1. MnFe2Ni3 in P4/nmm: HSE06 (remark: doubtful: it includes the strain energy of another functional's geometry) E_form 0.0 eV per atom
2. La2Ni in C2/m: BLYP calculated band gap E_g 0.0 eV
3. Hf3Se2 in I4/mmm, sheet, 2-layer-thick film: rVV10 cleavage energy E_cl 0.6 J/m²
4. In2B2PAs3 in Cm: r²SCAN closest atom–atom distance 2.064 Å
5. Sc3PtGa5 in P-62m, (10-10)-oriented surface, film thickness 11.4 Å: PBEsol density of states N(E) averaged over approximately E_F ± 0.2 eV 0.583 states/eV per atom
6. ferroelectric orthorhombic ZrO2, Y_{Zr}, 1 out of 8: HSE06 calculated largest E_g near the Fermi energy 3.954 eV, calculated E_gap (HOMO-LUMO) 1.251 eV, net spin magnetisation per cell 1 μ_B, largest atomic spin magnetic moment 0.467 μ_B [observed: undoped ZrO2 (P21/c): band gap 5.5 eV]
7. Cu2HfSeS2 in P2_1/m: HSE06 strong-absorption onset (α = 10 μm⁻¹) 2.657 eV, optical reflectivity at a wavelength of 589 nm 28.30 %, index of refraction at 589 nm 3.263, extinction coefficient at 589 nm 0.172, index of refraction at 193 nm 2.064, extinction coefficient at 193 nm 1.357
8. laurionite-type BaHOCl: HSE06 calculated largest E_g near the Fermi energy 6.674 eV, calculated E_gap (HOMO-LUMO) 6.674 eV